First-principles data

Compound & Symmetry & System & Functional & Volume per atom [Å3/atom] & experimental value \\
\hline
Cs$_3$CuF$_5$ & P4/mbm, no. 127 & +3% uniaxial strain along [110] & DFT (PBE) & 24.3 & - \\
Mo2N & I41/amd & +2.4% biaxial strain in the (001) plane & DFT (PBEsol) & 12.1 & unstrained Mo2N (I41/amd): volume = 11.76 Å³/atom (diffraction) \\
InGa$_5$SbAs$_5$ & P3m1, no. 156 & - & DFT (PBEsol) & 24.6 & - \\
BiTeCl & P63mc & +2% biaxial strain in the (0001) plane & PET-MAD-S 1.6+D3(BJ) (machine-learned potential) & 33.3 & - \\